DFT results

HSEsol predicts that GaAl3N4 (Amm2) (under biaxial strain of -0.5% in the (001) plane) has a calculated min. direct gap of 4.418 eV. Measurements on Al0.75Ga0.25N (alloy, wurtzite, P63mc) find a band gap of 5.25 eV (film, 300 K, deep-UV photoluminescence).

PBEsol gives SiC (P3m1) (uniaxial strain ∥ [11-20]: +3%) an E(ε) − E(0) of 12.73 meV per atom and a longitudinal stress in uniaxial tension (+) or compression (−) of 12.89 GPa.

r2SCAN+rVV10 gives Ga7AlS8 (P3m1) (-0.5% uniaxial strain along [11-20]) an E(ε) − E(0) of 0.194 meV per atom and a longitudinal stress in uniaxial tension (+) or compression (−) of -0.576 GPa.

vdW-DF3-opt1 predicts that CsRbMg2P2 (P4mm) has a lowest optical phonon frequency at Γ (imaginary shown as negative) of 68.32 cm^-1.

r2SCAN predicts that HfTiCu (I4mm) (uniaxial strain ∥ [100]: -1.5%) has a lowest optical phonon frequency at Γ (imaginary shown as negative) of 138.9 cm^-1.

CHGNet 0.3.0 (machine-learned potential) gives Au5Sn (R32) (+1.5% uniaxial strain along [0001]) (remark: without LO-TO splitting) a top zone-centre optical mode of 59 cm^-1.

r2SCAN gives Mo3Al5 (Cmmm) a volume of 15.0 Å³ per atom.

PET-OMAD-S (machine-learned potential) predicts that GaAl3PNAs2 (Cm) has a volume of 18.5 Å³ per atom.